Computed values

Sr$_{3}$ZrTi$_{2}$O$_{9}$ (P$\bar{3}$m1) (-0.75% biaxial strain in the (11-20) plane) was studied in PET-OMAD-S (machine-learned potential), where its volume per atom equals 12.4 Å3/atom.
Within HSE06@PBE, Cd4HgS5 (P3m1) is found to have a calculated E$_{g}$^dir of 1.468 eV.
Within LDA, MgAg$_{3}$ (I4/mmm) is found to have a volume per atom of 16.3 Å3/atom. Experiment gives MgAg3 (Pm-3m) a volume of 17.34 Å³/atom (diffraction).
LiAc$_{4}$HgGe$_{2}$ (R$\bar{3}$m) was studied in PET-MAD-S 1.6 (machine-learned potential), where its volume per atom equals 30.4 Å3/atom.
Nb$_{2}$CoCuSn$_{2}$ (P3m1) was studied in PBEsol, where its density of states within about 0.2 eV of the Fermi energy equals 0.795 states/eV per atom.
Within PET-OMat-S (machine-learned potential), Co$_{2}$GeS$_{2}$Se (P2$_{1}$) is found to have a lowest optical phonon frequency at Γ (imaginary shown as negative) of 132.8 cm-1.
Within rev-vdW-DF2, hexagonal GeSb4Te7 (P-3m1) (+2.4% biaxial strain in the (0001) plane) is found to have a lowest optical phonon frequency at Γ (imaginary shown as negative) of -34.35 cm-1.
Within PBE, BaLaGaO$_{4}$ (I4mm) (-3% uniaxial strain along [001]) is found to have a volume per atom of 14.5 Å3/atom. In the lab, unstrained BaLaGaO4 (P212121) shows a volume of 15.42 Å³/atom (diffraction).
WMoO$_{6}$ (P4/mmm) (at 6 GPa) was studied in HSE06@PBE, where its calculated bandgap equals 1.80 eV.
magnesium chromite (Cmc2$_{1}$) was studied in vdW-DF-C09, where its largest local spin magnetic moment μ$_{spin}$ equals 2.561 Bohr magnetons. Experimentally, MgCr2O4 (I41/amd) has an ordered moment of 2.08 μB (for Cr, neutron diffraction).
Within PBEsol, Ti$_{2}$Ni$_{2}$GeSi (P2$_{1}$/m) (-1% biaxial strain in the (010) plane) is found to have an E$_{strain}$ of 2.479 meV atom⁻¹ and an average in-plane stress (tensile positive) of -2.998 GPa.
GeBiGaSe$_{4}$ (I$\bar{4}$m2) was studied in PBEsol, where its electronic density of states at the Fermi level N(E$_{F}$) equals 0.296 states/eV per atom.
TaNb$_{2}$N$_{3}$ (P$\bar{3}$m1) (at 5 GPa) was studied in MACE-MPA-0 (machine-learned potential) (remark: doubtful: it relaxed to a cell whose proportions differ from the given one's by over 8%), where its volume per atom equals 10.9 Å3/atom.
Within rigid-ion Morse (force field), zirconia (Pca2$_{1}$) (remark: without LO-TO splitting) is found to have a highest optical phonon frequency at Γ of 890 cm-1. As measured, ZrO2 (monoclinic, P21/c) has a highest zone-centre phonon of 757 cm⁻¹ (highest Raman-active mode, Raman spectroscopy).
Within LDA, orthorhombic silicon disulfide (Ibam) is found to have an effective mass of electrons of 0.87 m₀.
Al$_{4}$Sb$_{3}$As (P$\bar{4}$3m) was studied in PBE, where its density ρ equals 3.994 g/cm3, its mean NN distance equals 2.594 Å, its lattice constant a equals 6.108 Å and its mean distance between the aluminum site and the 4 closest atoms equals 2.646 Å.
scandium oxide (R$\bar{3}$) was studied in SevenNet-0 (machine-learned potential), where its elastic modulus C$_{44}$ equals 59.96 GPa, its isotropic Poisson ratio (VRH) equals 0.273, its longitudinal sound speed in the polycrystalline material equals 8.032 km/s, its transverse wave speed c$_{T}$ in a polycrystalline solid equals 4.492 km/s and its Θ$_{D}$ (elastic) equals 640.0 K. In the lab, Sc2O3 (Ia-3) shows a Poisson's ratio of 0.288 (polycrystal, 99.8% dense, ultrasonic pulse-echo), a longitudinal speed of sound of 8.803 km/s (polycrystal, 99.8% dense, ultrasonic pulse-echo) and a transverse speed of sound of 4.801 km/s (polycrystal, 99.8% dense, ultrasonic pulse-echo).
Within PET-OMAD-S (machine-learned potential), NaLiHgTe2 (P-4m2) is found to have an elastic modulus C$_{44}$ of 11.75 GPa, an isotropic Poisson ratio (VRH) of 0.321, a longitudinal sound speed in the polycrystalline material of 2.889 km/s, a transverse wave speed c$_{T}$ in a polycrystalline solid of 1.483 km/s and a Θ$_{D}$ (elastic) of 158.9 K.
Ga$_{5}$P$_{2}$AsSb$_{2}$ (Cm) (-3% uniaxial strain along [001]) was studied in SevenNet-0 (machine-learned potential), where its E$_{strain}$ equals 4.738 meV atom⁻¹ and its uniaxial stress (+ tensile, − compressive) equals -2.045 GPa.
Zr$_{2}$HfS$_{6}$ (P$\bar{3}$m1) was studied in r2SCAN (remark: without LO-TO splitting), where its highest optical phonon frequency at Γ equals 288 cm-1.
Within PBEsol+D3, Zn$_{2}$SSe (P3m1) is found to have an effective mass of electrons of 0.14 m₀.
A sheet of MoTe2 (+0.5% biaxial strain in its plane) was studied in MS2, where its effective mass of electrons equals 0.54 m₀.
Within PBE, H-LaBO3 (P21/m) is found to have a lowest optical phonon frequency at Γ (imaginary shown as negative) of 49.75 cm-1, a ⟨ε$_{∞}$⟩ of 3.686 and a static refractive index n(0) averaged over directions of 1.920. Experimentally, LaBO3 (Pnma) has a refractive index of 1.882 (at 589 nm, greatest principal value).
Ta$_{10}$Ge$_{3}$Si$_{3}$ (Fmm2) was studied in r2SCAN, where its ΔH$_{f}$ equals -0.51 eV atom⁻¹.